Calculated properties

| Compound | Space group | Functional | Average volume per atom [Å³/atom] | experimental value |
|---|---|---|---|---|
| TaK7As4 | Pmn21, orthorhombic | HSEsol | 31.7 | volume 32.23 Å³/atom (diffraction) |
| ZrAuAl | F-43m | DFT (r2SCAN) | 20.7 | - |